With DFT (LDA), we obtain for the magnesium cadmium tin oxide MgCd2Sn3O6 (P1) a calculated widest gap in the density of states around E_F of 1.387 eV and a calculated energy gap between occupied and unoccupied states of 1.387 eV.
With DFT (LDA), we obtain for neutral Li on the Si site in Li2BaSiTe4 (I-42m) (32-atom cell) (remark: doubtful: the moment doesn't fit the electron count, so bands are partly filled on this k-mesh) a calculated widest gap in the density of states around E_F of 0.922 eV and a calculated energy gap between occupied and unoccupied states of 0.000 eV.
With hybrid DFT (HSE06), we obtain for a Fe dopant on an In site (site 4 of 4) in In6NP5 (Pmm2) (1 in 12) a calculated widest gap in the density of states around E_F of 0.278 eV, a calculated energy gap between occupied and unoccupied states of 0.278 eV, a net magnetic moment of the simulation cell (spin only) of 5 μB and a largest on-site spin moment of 3.743 μB.
With hybrid DFT (HSE06), we obtain for a Bi dopant on a Cd site (site 1 of 2) in cadmium zinc oxide Cd3ZnO4 (Pmn21) (1 in 12) a calculated widest gap in the density of states around E_F of 1.603 eV and a calculated energy gap between occupied and unoccupied states of 0.000 eV. As measured, undoped Cd3ZnO4 (alloy, Fm-3m) has an optical gap of 2.8 eV.
Calculations on a P dopant on a S site in InGaSSe (C2/m) (1 in 6) with DD-RSH-CAM yield a calculated widest gap in the density of states around E_F of 1.344 eV and a calculated energy gap between occupied and unoccupied states of 0.000 eV.
Calculations on a neutral O interstitial in Zr2TiGeO8 (Imm2) (36-atom cell) with TPSSh yield a calculated widest gap in the density of states around E_F of 3.708 eV and a calculated energy gap between occupied and unoccupied states of 3.708 eV.
With DFT (r2SCAN), we obtain for Ca2BiAsO6 (Cmc21) a calculated widest gap in the density of states around E_F of 3.802 eV and a calculated energy gap between occupied and unoccupied states of 3.802 eV.
With HSE12, we obtain for a nanosheet of WMo2Se4Te2 a calculated widest gap in the density of states around E_F of 2.121 eV and a calculated energy gap between occupied and unoccupied states of 2.121 eV.
With DFT (r2SCAN), we obtain for Ga8Se5S3 (P3m1) a calculated widest gap in the density of states around E_F of 1.542 eV and a calculated energy gap between occupied and unoccupied states of 1.542 eV.
Calculations on a neutral Sb-on-As antisite (site 2 of 3) in GaAlAsSb (P1) (36-atom cell) with MN12-SX yield a calculated widest gap in the density of states around E_F of 1.167 eV and a calculated energy gap between occupied and unoccupied states of 1.167 eV.
Calculations on the indium iron phosphide In7FeP8 (P-4m2) (far pair) with HSE12 yield a calculated widest gap in the density of states around E_F of 1.270 eV, a calculated energy gap between occupied and unoccupied states of 1.270 eV, a net magnetic moment of the simulation cell (spin only) of 10 μB and a largest on-site spin moment of 3.933 μB.
Calculations on Ga substituting for Sn in Rb2SnAs2 (Ibam) (10% Ga) with hybrid DFT (HSE06) (remark: doubtful: the cells may be in different spin or electronic states, so their differences needn't come from the stated change) yield a calculated widest gap in the density of states around E_F of 1.036 eV.
With DFT (r2SCAN), we obtain for the cesium gallium hydride CsGaH4 (Pnma) a calculated widest gap in the density of states around E_F of 5.481 eV and a calculated energy gap between occupied and unoccupied states of 5.481 eV.
Calculations on a neutral O vacancy (site 5 of 6) in Hf3ZrO8 (Amm2) (24-atom cell) with B1WC yield a calculated widest gap in the density of states around E_F of 3.179 eV and a calculated energy gap between occupied and unoccupied states of 2.306 eV.
With DFT (PBEsol), we obtain for an Y dopant on a Ca site in tetragonal calcium wolframate (25% Y) (remark: doubtful: the cell isn't fully relaxed) a calculated widest gap in the density of states around E_F of 3.897 eV and a calculated energy gap between occupied and unoccupied states of 0.000 eV.
With hybrid DFT (HSE06), we obtain for SrInGeH (P3m1) a calculated widest gap in the density of states around E_F of 0.938 eV and a calculated energy gap between occupied and unoccupied states of 0.938 eV.
Calculations on GaAl3AsSb3 (P3m1) with B1WC (remark: doubtful: the run may have ended in a false, metastable or unconverged electronic or spin state) yield a calculated widest gap in the density of states around E_F of 0.515 eV and a calculated energy gap between occupied and unoccupied states of 0.515 eV.
With DD-r2SCANH, we obtain for triclinic CaSi2O5 a calculated widest gap in the density of states around E_F of 8.888 eV and a calculated energy gap between occupied and unoccupied states of 8.888 eV.
Calculations on SnSi2N4 (Cc) with GW (G₀W₀@r2SCAN) yield a calculated widest gap in the density of states around E_F of 3.744 eV and a calculated energy gap between occupied and unoccupied states of 3.744 eV.
Calculations on a Zn dopant on a Cr site in magnesium indium chromium sulfide Mg2InCr3S8 (R-3m) (1 in 6) with DFT (r2SCAN) (remark: not the ground state) yield a calculated widest gap in the density of states around E_F of 1.279 eV and a calculated energy gap between occupied and unoccupied states of 0.000 eV.
With hybrid DFT (HSE06), we obtain for a Ta dopant on a Hg site in stannite-type Cu2HgSiTe4 (1 in 5) (remark: doubtful) a calculated widest gap in the density of states around E_F of 0.272 eV and a calculated energy gap between occupied and unoccupied states of 0.272 eV.
With optB86b-vdW, we obtain for Ca2Au4SO7 (P1) (middle pair) a calculated widest gap in the density of states around E_F of 1.449 eV and a calculated energy gap between occupied and unoccupied states of 1.449 eV.
Calculations on a Ca dopant on a Ga site in zinc-blende gallium monophosphide (1 in 16) with DFT (r2SCAN) yield a calculated widest gap in the density of states around E_F of 1.823 eV and a calculated energy gap between occupied and unoccupied states of 0.000 eV. Experiment gives undoped GaP (zincblende, F-43m) a band gap of 2.27 eV (300 K, indirect).
Calculations on a Sb dopant on a Cd site (site 3 of 3) in Cd4STe3 (Pmn21) (1 in 16) with hybrid DFT (HSE06) yield a calculated widest gap in the density of states around E_F of 0.744 eV, a calculated energy gap between occupied and unoccupied states of 0.690 eV, a net magnetic moment of the simulation cell (spin only) of 1 μB and a largest on-site spin moment of 0.384 μB.
With PBEsol+SOC, we obtain for a P dopant on an O site (site 2 of 3) in strontium tantalum oxide SrTa4O11 (P6322) (1 in 22) (remark: doubtful) a calculated widest gap in the density of states around E_F of 1.011 eV.
Calculations on Ba3In2O4S2 (I4/mmm) with N12 yield a calculated widest gap in the density of states around E_F of 0.443 eV and a calculated energy gap between occupied and unoccupied states of 0.443 eV.
With LC-ωPBE, we obtain for 8H-carborundum (P63mc) a calculated widest gap in the density of states around E_F of 7.596 eV and a calculated energy gap between occupied and unoccupied states of 7.596 eV. In the lab, SiC (P63mc) shows a band gap of 2.86 eV (8H, indirect, exciton gap).
Calculations on the sodium chromium chloride Na3CrCl6 (P-31c) with HISS yield a calculated widest gap in the density of states around E_F of 5.072 eV, a calculated energy gap between occupied and unoccupied states of 5.072 eV and a largest on-site spin moment of 2.908 μB.
Calculations on a Cd dopant on a Tl site (6-fold site) in Nb2Tl5S4Cl9 (Immm) (1 in 10) with hybrid DFT (HSE06) yield a calculated widest gap in the density of states around E_F of 2.029 eV, a calculated energy gap between occupied and unoccupied states of 0.028 eV and a largest on-site spin moment of 0.071 μB.
Calculations on a Se dopant on a P site (site 5 of 5) in Ba2P7I (P21/m) (1 in 28) with DFT (r2SCAN) (remark: doubtful) yield a calculated widest gap in the density of states around E_F of 0.772 eV.
With r2SCAN+rVV10, we obtain for KLaGeS4 (P21) a calculated widest gap in the density of states around E_F of 2.836 eV and a calculated energy gap between occupied and unoccupied states of 2.836 eV. In experiments on it, the band gap is 3.4 eV (monoclinic).
With hybrid DFT (HSE06), we obtain for BeCu2SiSe4 (I-42m) a calculated widest gap in the density of states around E_F of 1.780 eV and a calculated energy gap between occupied and unoccupied states of 1.780 eV.